orthorhombic SmAsTe (Pnma) by HSE06+D3 → volume 24.7 Å^3/atom; vs experiment: volume 25.89 Å³/atom (293 K, diffraction)
orthorhombic Ag2SnTe2Se (Cmc21), neutral vacant Se site by r2SCAN+rVV10 → total magnetic moment difference (cell with one vacancy minus perfect cell) 0.00 μB
PrPd2In (P63/mmc) by r2SCAN → incompressibility 97 GPa
orthorhombic Ca3As4 (Fdd2) by r2SCAN+rVV10 → elastic shear modulus 30 GPa, modulus of elasticity in tension 75 GPa